Simulation summary

Calculations on P21/c Hf0.5Zr0.5O2 with 3.12% of the cations replaced by Ca, charge-balanced by O vacancies at 1.56% site concentration (polar-phase (001) in-plane lattice, ε∥ = -1%, this phase in its lowest-energy epitaxial orientation, single quasirandom Zr16Hf15CaO63 supercell) with r2SCAN+rVV10 (remark: not checked against measurements) yield an energy relative to the polar Pca21 film of -22.7 meV per formula unit.

Calculations on a C atom (in C2H6Ga; bonded to 3 H and Ga; one of 2 alike) of the adsorbed product of the step Si-H* + GaMe3 → Si-GaMe2* + CH4 on (2×1)-reconstructed Si(100) surface with each dimer atom capped by one H (adsorbate coverage of 0.85 per nm²) with r2SCAN on r2SCAN+rVV10 geometries (remark: the product may have lower forms) yield a Bader charge of C (ground state) of -0.37 e, a Bader charge of C (with the core hole, counting its charge) of -1.21 e and an adsorbate's gain of Bader electrons with the core hole (which overstates the charge transfer) of 0.36.

Calculations on the reaction Ge-S + HF → Ge-F + H-S of one molecule with one Ge-S bond in GeS2 glass (on average for 3 bonds taken as representative) with r2SCAN on r2SCAN+rVV10 geometries (remark: barely checked against measurements; a learned potential made the glass; probably about 0.2 eV too low, to judge by coupled cluster on molecules) yield a transition-state energy (relative to the free gas and the empty glass) of 1.09 eV and an activation barrier (from the molecule's lowest state beside the bond) of 1.06 eV.

With r2SCAN+rVV10, we obtain for H2S on the α-cristobalite SiO2(101) facet with 4.9 F atoms per nm² (molecular adsorption, coverage 0.61 nm⁻²) a deformation energy of the surface of 0.01 eV, a deformation energy of the adsorbate of 0.00 eV, an interaction energy of the deformed adsorbate and surface of -0.26 eV, a nonlocal dispersion term of the adsorption energy of -0.11 eV, a zero-point energy change on adsorption of 0.03 eV and a highest harmonic wavenumber of the adsorbate of 2709 cm-1.

Calculations on a free-standing (111) film of 8 cation layers cut from cubic P-43m ZrO2 (bare, held to its symmetry) with r2SCAN+rVV10 (remark: not checked against measurements) yield an energy of the crystal that it was cut from relative to the bulk monoclinic (P21/c) phase of 88.4 meV per cation.

With LDA, we obtain for a 5-layer stack of WSe2 in AbA BcB AbA BaB AbA stacking (sites lettered from the bottom, anions in capitals) (remark: not checked against measurements; the LDA lacks long-range dispersion) an interlayer binding energy (per interface) of 12.93 meV/Å².

Calculations on the reaction CH3C(CH)CC(CH2)CH3* + O* → CH3C(CH)CC(CH)CH3* + OH* on Ru(10-11) with RPBE//rev-vdW-DF2 (remark: not checked against measurements) yield a reaction energy (each species adsorbed separately) of 0.19 eV.

Calculations on the gas-phase dissociative ionization e⁻ + AlCl2(dmae) → AlCl(dmae)⁺ + Cl + 2 e⁻ (dmae: 2-dimethylaminoethoxo) with B2GP-PLYP-D3(BJ)//ωB97X-D3(BJ) (remark: not checked against measurements) yield a thermochemical threshold energy at 0 K of 10.91 eV.

Calculations on the gas-phase dissociative electron attachment e⁻ + iPrCp → C5H4 (SMILES [C]1C=CC=C1) + iPr⁻ (parent molecule: isopropylcyclopentadienyl radical) with PBE0-D3(BJ)//ωB97X-D3(BJ) (remark: not checked against measurements) yield a thermochemical threshold energy at 0 K of 4.62 eV.

Calculations on the Mg–Cr pair (neutral atoms, isolated) (most stable electronic state found, plus sign indicates excess positive charge on the Cr side) with scalar-relativistic r2SCAN yield a dipole moment (1 Å apart) of 2.78 D, a dipole moment (1.1 Å apart) of 3.60 D, a dipole moment (1.2 Å apart) of 1.07 D, a dipole moment (1.3 Å apart) of 0.46 D, a dipole moment (1.4 Å apart) of 0.62 D and a dipole moment (1.5 Å apart) of 0.99 D.

Calculations on the gas-phase conversion of SiH4 to SiH3Cl via protonolysis by HCl with release of H2 with transition-state theory with Eckart tunneling on PBE0-D3(BJ)//ωB97X-D3(BJ) (remark: the same calculation in ωB97M-V missed its lab check on rates) yield a log10 of the rate constant in cm³ molecule⁻¹ s⁻¹ (100 °C, high-pressure limit) of -31.5, a log10 of the rate constant in cm³ molecule⁻¹ s⁻¹ (200 °C, high-pressure limit) of -27.3, a log10 of the rate constant in cm³ molecule⁻¹ s⁻¹ (300 °C, high-pressure limit) of -24.5 and a log10 of the rate constant in cm³ molecule⁻¹ s⁻¹ (400 °C, high-pressure limit) of -22.6.

Calculations on interstitial Sc in ScSi (Cmcm) with RPBE + transition-state theory with r2SCAN vibrations (remark: the same calculation in r2SCAN missed its lab check on diffusion in compounds) yield a log10 of the defect's own diffusion coefficient in cm²/s at 300 °C (along a) of -8.0.

With dielectric-dependent range-separated hybrid r2SCAN, we obtain for an adatom of Ti on free-standing monolayer SnO (remark: a further charge may be stable) a most stable charge with Fermi level in mid gap of 1 e, a highest stable charge of 2 e and a lowest stable charge of 0.00 e.

With harmonic transition-state theory on rev-vdW-DF2, we obtain for the reaction Ni(CH2CHCH2)(Cp)* → Ni(CH2CHCH2)* + (Cp)* on Ni-terminated δ-Ni2Si(100) (axes b < a < c) (remark: this method missed its lab check on barriers; the saddle has no imaginary mode on a rigid slab) a log10 of the forward rate constant in s⁻¹ (200 °C) of 10.9, a log10 of the forward rate constant in s⁻¹ (300 °C) of 11.3, a log10 of the forward rate constant in s⁻¹ (400 °C) of 11.7, a log10 of the backward rate constant in s⁻¹ (300 °C, per site at unit coverages) of 9.4 and a log10 of the reaction probability per collision from the gas (300 °C) of 0.0.

With scalar-relativistic r2SCAN, we obtain for the He–Cr pair (neutral atoms, isolated) (lowest-energy spin-unrestricted solution found) an expectation value of S² (0.05 Å apart) of 6.01, an expectation value of S² (0.07 Å apart) of 6.01, an expectation value of S² (0.1 Å apart) of 6.01, an expectation value of S² (0.125 Å apart) of 6.01, an expectation value of S² (0.15 Å apart) of 6.00 and an expectation value of S² (0.2 Å apart) of 2.00.

Calculations on zirconium thallium carbide (Zr2TlC) (P63/mmc, #194) (structure optimized with r2SCAN) with r2SCAN yield a product ρλ of resistivity and mean free path (constant mean free path, along a) of 16.0 ×10⁻¹⁶ Ω m², a product ρλ of resistivity and mean free path (constant mean free path, along c) of 77.1 ×10⁻¹⁶ Ω m² and a product ρλ of resistivity and mean free path (constant mean free path, from the conductivity's mean over directions) of 21.7 ×10⁻¹⁶ Ω m².

Calculations on the reaction MoOCl4 → MoOCl3* + Cl* at a full inhibitor layer of trimethoxy(propyl)silane (bound by Si(nPr)(OMe)3 → SiC5H13O2* + CH2O* + ½ H2; 2.0 per nm²), less one molecule per cell, on clean W(110) surface (lateral cell area 1.48 nm², under 10 Pa of gas) with transition-state theory on optB88-vdW//r2SCAN+rVV10 (remark: not checked against measurements; an unconfirmed saddle; other bonds change too; the product can fall back, so it assumes a further step that takes 1 s; the reference layer relaxed to a lower form; with estimated vibrations) yield a log10 of the net rate per site in s⁻¹, ignoring competing reactions (250 °C) of 3.8, a log10 of the net rate per site in s⁻¹, ignoring competing reactions (400 °C) of 3.1 and a log10 of the net rate per site in s⁻¹, ignoring competing reactions (550 °C) of 2.6.

With HSE06, we obtain for the complex formed by a fluorine dopant on a nitrogen site and a gallium vacancy in gallium(III) nitride (GaN) (total magnetic moment 1 μB for q = 0 and 0 μB for q = -1) a mass-weighted displacement ΔQ between the charge states (0/-1) of 1.71 amu^½ Å and a largest displacement of an atom between the charge states (0/-1) of 0.11 Å.

Calculations on the reaction Si-O + NH3 → Si-NH2 + H-O of one molecule with one Si-O bond in non-crystalline SiOₓ of composition x = 1.75 (Si40O70 cell) (lowest among the bonds of this kind examined) with rev-vdW-DF2 on r2SCAN+rVV10 geometries (remark: barely checked against measurements; the glass is a bond-switching model; probably about 0.2 eV too low, to judge by coupled cluster on molecules) yield a transition-state energy (relative to the free gas and the empty glass) of 0.39 eV.

Calculations on CaCu5-type Pt5Sr with r2SCAN yield a lattice constant a of 5.451 Å and a lattice constant c of 4.357 Å. Experiment gives it a = 5.39, c = 4.37 Å (quoted from Pearson's handbooks).

With PBE0-D3(BJ)/SMD//B3LYP-D4, we obtain for Si–O bond cleavage by aqueous F⁻ in the low-k organosilicate cluster model Si(OSiH3)(CH3)2-OSiH3 (3 additional explicit water molecules, 1 M etchant, direct pathway without adduct formation) (remark: this method missed its lab check) a Gibbs energy of the reactant complex relative to the separated reactants (25 °C) of 38.1 kJ/mol, a Gibbs energy of the transition state relative to the separated reactants (Si-F forms and Si-O breaks, 25 °C) of 125.4 kJ/mol and a Gibbs energy of the product complex relative to the separated reactants (25 °C) of 56.7 kJ/mol.

Calculations on adsorbed SiHCl3 on hydroxylated alpha-Al2O3(0001), 15.3 bridging OH/nm² (molecular adsorption, coverage 0.73 nm⁻²) with r2SCAN+rVV10 yield a shortest hydrogen bond (O-H···Cl, from the surface's H to the acceptor) of 2.55 Å, a largest change in Si-Cl bond length on adsorption of 0.014 Å and a largest change in Si-H bond length on adsorption of -0.004 Å.

With r2SCAN with HSE06 band edges, we obtain for In on Sr's site in cubic SrTiO3 (Pm-3m) (with the pure elements as reservoirs) (remark: not checked against measurements) a formation energy with Fermi level in mid gap of 4.37 eV and a most stable charge with Fermi level in mid gap of 1 e.

Calculations on the gas-phase ion-pair formation e⁻ + CuCp(C2Me2) → Cu(C2Me2)⁺ + Cp⁻ + e⁻ (C2Me2: 2-butyne) with ωB97M-V//ωB97X-D3(BJ) (remark: not checked against measurements) yield a thermochemical threshold energy at 0 K of 7.35 eV.